With optPBE-vdW, we obtain for Ta4Si3P [R-3m] a volume per atom of 17.1 Å³/atom. Calculations on Ir7Nb5 [Pmm2] (+3.6% biaxial strain parallel to (001)) with DFT-r2SCAN yield a volume per atom of 16.1 Å³/atom. With rev-vdW-DF2, we obtain for Sn2As2Se5 [P-3m1] (P-3m1 site ordering, fraction of unlike pairs = 14%) an enthalpy of formation of -0.24 eV per atom. Calculations on Cu2PtFe [I-4m2] with DFT-r2SCAN yield a volume per atom of 12.8 Å³/atom. Calculations on PtNiNb2 [P2/m] ((001) biaxial strain, ε∥ = +1.5%, ε⊥ = 0) with CHGNet 0.3.0 (machine-learned potential) yield an E_strained − E_unstrained of 10.80 meV/atom and a mean in-plane stress σ∥ (positive = tensile) of 4.985 GPa. Calculations on GaAl5P5As [Pmm2] with SevenNet-l3i5 (machine-learned potential) yield a lowest zone-centre optic mode frequency (negative when imaginary) of 71.68 cm⁻¹. Calculations on Pt9FeMo2 [P4/mmm] (lattice parameters set to Cr2FePt9 values) with PET-OMat-S (machine-learned potential) yield a G_VRH of 99.24 GPa, a modulus of elasticity (Hill average) of 260.6 GPa, a C11 of 319.3 GPa, a C12 of 185.7 GPa, a C13 of 187.7 GPa and a C33 of 327.3 GPa. With PET-OMat-S (machine-learned potential), we obtain for antiperovskite Lu3AlC [Pm-3m] a volume per atom of 21.3 Å³/atom. With DFT-PBEsol, we obtain for Sn2Cd3SeTe4 [Imm2] a DOS within ~0.2 eV of EF of 0.218 states/eV per atom. Calculations on HfO2 [Pca21] (+2.25% shear strain between [010] and [001]) with HISS+SOC yield a calculated E_gap of 6.90 eV. In the lab, unstrained HfO2 (amorphous) shows a band gap of 5.7 eV (electron energy loss spectroscopy). Calculations on LaCuTa2O7Cl [P4/mmm] with PBEsol+DMFT yield a largest long-lived d-shell local moment in the paramagnetic state of 0.868 Bohr magnetons and a maximum short-time (τ = 0) d-shell moment of 0.947 Bohr magnetons. Calculations on InAu2AsSe4 [I-4] with DFT-r2SCAN yield an electron effective mass m* of 0.25 mₑ. Calculations on BaCu2Se2 [Pnma] (+3% biaxial strain in the (001) plane) with GW (G₀W₀@r²SCAN) yield a calculated smallest valence-to-conduction band gap at the same k-point of 1.124 eV and a median optical excitation energy of 4.458 eV. Experiment gives BaCu2Se2 (Pnma) an optical gap of 1.8 eV (roughly, at room temperature, by optical transmission and diffuse reflectance, on a polycrystal). Calculations on TiLi4S4 [I-42m] with DFT-HSE06 yield an enthalpy of formation of -1.44 eV per atom. Calculations on perovskite MoSrO3 [Pm-3m] with PBEsol+DMFT yield a largest long-lived d-shell local moment in the paramagnetic state of 0.521 Bohr magnetons, a maximum short-time (τ = 0) d-shell moment of 1.769 Bohr magnetons and an effective mass enhancement of 1.535. With DFT-PBEsol, we obtain for Cd3PbS3Se [P4/mmm] (remark: doubtful: two programs disagree under PBEsol) a refractive index n (λ = 589 nm) of 4.219 and a k at 589 nm of 1.243. Calculations on V2MnBaK2O8 [P-3m1] (+2% biaxial strain parallel to (11-20)) with HSE12 yield a magnetic moment of 0.36 μ_B/atom. With DFT (LDA), we obtain for Sn5Mg2S5Se2 [R3m] ((10-10) biaxial strain, ε∥ = -2.4%, ε⊥ = 0) a DOS within ~0.4 eV of EF of 0.070 states/eV per atom. With DFT-PBEsol, we obtain for Pb4Hg2S5Se [P3m1] (on the lattice of Cd4Hg2S5Se) a DOS within ~0.4 eV of EF of 0.190 states/eV per atom. With DFT-HSE06, we obtain for Au3Ni3Mn2 [Pmmm] (remark: doubtful) a spin polarization near EF of -15.84 %. With r²SCAN+D3(BJ), we obtain for C10H8N2S [P-1] (under 1.5 GPa) a lowest zone-centre optic mode frequency (negative when imaginary) of 69.34 cm⁻¹. Calculations on AgCo4WNb2 [Pmmm] (uniaxial [100] strain of +3%, laterally clamped) with PET-OMat-S (machine-learned potential) yield an E_strained − E_unstrained of 8.986 meV/atom and a σ (uniaxial, tension positive) of 6.718 GPa. Calculations on Mn3Zr2Hf [P-3m1] (non-spin-polarized) with DFT-r2SCAN yield a volume per atom of 15.8 Å³/atom. With PBEsol+SOC, we obtain for NpNi2Si2 [I4/mmm] a DOS within ~0.4 eV of EF of 1.484 states/eV per atom, a max. atomic spin moment ms of 2.951 Bohr magnetons and a maximum magnitude of the site-projected orbital moment of 2.945 Bohr magnetons.